We ran r2SCAN meta-GGA on tetragonal Sc2AsSe in #123 and found that its heat of formation is -1.75 eV/atom.
When triclinic KBi2Br7 in #2 is calculated with HSEsol, the heat of formation is -1.01 eV/atom.
We ran r2SCAN meta-GGA on Lu2Ni2Ge in Immm and found that its heat of formation is -0.65 eV/atom.
We ran HSEsol on tetragonal Rb2MgI4 in #139 and found that its heat of formation is -1.43 eV/atom.
When orthorhombic HgC2O2N2 in #64 is calculated with r2SCAN meta-GGA, the heat of formation is 0.39 eV/atom. In experiments on HgC2O2N2 (Cmce), the formation enthalpy is 268 kJ/mol, or 0.397 eV/atom (298 K, mercury fulminate).
When Li2SrPb in Fm-3m is calculated with r²SCAN+rVV10, the heat of formation is -0.51 eV/atom.
We ran HSE06 hybrid DFT on monoclinic NaAg(OH)2 in #12 and found that its heat of formation is -0.97 eV/atom.
We ran r²SCAN+D4 on tetragonal LiAuI2 in #111 and found that its heat of formation is -0.70 eV/atom.
When Sr4Bi3 in I-43d is calculated with DFT (PBE), the heat of formation is -0.90 eV/atom.
When KHgTaTe4 in I222 is calculated with r2SCAN meta-GGA, the heat of formation is -0.50 eV/atom.
We ran r2SCAN meta-GGA on rhombohedral KFe(CO3)2 in #148 and found that its heat of formation is -1.67 eV/atom.
When YU2S2 in R-3m is calculated with r2SCAN meta-GGA, the heat of formation is -1.54 eV/atom.
We ran r2SCAN meta-GGA on orthorhombic Ra2ScNbO6 in #35 and found that its heat of formation is -3.30 eV/atom.
When brucite-type Ca(OH)2 is calculated with HSE06 hybrid DFT, the heat of formation is -1.94 eV/atom. In experiments on it, the formation enthalpy is -986.1 kJ/mol (298.15 K, assessed experimental reference value).
We ran r²SCAN+U on monoclinic CaFeF6 in #14 and found that its heat of formation is -2.90 eV/atom.
We ran r2SCAN meta-GGA on tetragonal Ta5Si3 and found that its heat of formation is -0.62 eV/atom. In the lab, it shows a formation enthalpy of -334.7 kJ/mol, or -0.43364 eV/atom (298 K).
When orthorhombic Li2YGa in #51 is calculated with DFT (PBE), the heat of formation is -0.20 eV/atom.
When Li3B2Cl9 in P-1 is calculated with r²SCAN+rVV10, the heat of formation is -1.55 eV/atom.
We ran r²SCAN+rVV10 on rhombohedral Cs2RbInCl6 in #146 and found that its heat of formation is -2.01 eV/atom.
We ran r2SCAN meta-GGA on tetragonal W7Al in #123 and found that its heat of formation is 0.06 eV/atom.
When hexagonal Ti2Sn in #194 is calculated with r2SCAN meta-GGA, the heat of formation is -0.37 eV/atom.
When rhombohedral KPd2S3 in #166 is calculated with HSE06 hybrid DFT, the heat of formation is -0.73 eV/atom.
We ran r2SCAN meta-GGA on hexagonal LaPtSb in #194 and found that its heat of formation is -1.33 eV/atom.
We ran r²SCAN+rVV10 on trigonal Rh3TeBr7 in #156 and found that its heat of formation is -0.55 eV/atom.